{"formula": "phosphorus triiodide", "sg": "No. 173", "experiment": "formation enthalpy = -46 kJ/mol, or -0.119 eV/atom (298 K, relative to white phosphorus)", "xc": "r2SCAN+D3(BJ)", "formation energy [eV per atom]": -0.3}
{"formula": "B2 CoTi", "sg": "No. 221", "experiment": "bulk modulus = 154 GPa", "xc": "DFT-PBE", "bulk modulus [GPa]": 166}
{"formula": "monoclinic ZrO2", "sg": "P21/c", "case": "+2% uniaxial strain along [010], other dimensions held", "experiment": "unstrained ZrO2 (P21/c): band gap = 5.5 eV", "xc": "DFT-PBEsol", "calculated band gap [eV]": 3.5}
{"formula": "CdSiF6", "sg": "P4/mmm", "xc": "DFT (LDA)", "volume [Å³ per atom]": 16}
{"formula": "TaSiC2", "sg": "No. 186", "xc": "MACE-MPA-0 (machine-learned potential)", "lowest optical phonon at the zone centre (negative if imaginary) [cm⁻¹]": 57.47}
{"formula": "CsBaSb4", "sg": "No. 6", "xc": "revPBE+D3(BJ)", "formation energy [eV per atom]": -0.4}
{"formula": "V2O2Te", "sg": "No. 109", "case": "at 10 GPa", "xc": "DFT-PBEsol", "volume [Å³ per atom]": 13}
{"formula": "MoNiSi4", "sg": "R-3m", "case": "at 2 GPa", "xc": "DFT-PBEsol", "remark": "doubtful", "density of states within about 0.2 eV of the Fermi level [states/eV per atom]": 0.255}
{"formula": "In2TeSe", "case": "sheet", "xc": "PET-OMat-S (machine-learned potential)", "lowest optical phonon at the zone centre (negative if imaginary) [cm⁻¹]": 33.44}
{"formula": "Sn4S5Se3", "case": "2D form", "xc": "DFT (LDA)", "remark": "doubtful", "ionization energy [eV]": 6.3}
{"formula": "L12 ScIn3", "xc": "DFT (r2SCAN)", "elastic constant C44 [GPa]": 22.83, "Poisson's ratio (Hill average)": 0.330, "longitudinal speed of sound in a polycrystal [km/s]": 3.700, "transverse speed of sound in a polycrystal [km/s]": 1.864, "elastic Debye temperature [K]": 219.8}
{"formula": "InAlN2", "sg": "No. 115", "xc": "MACE-MPA-0 (machine-learned potential)", "volume [Å³ per atom]": 13}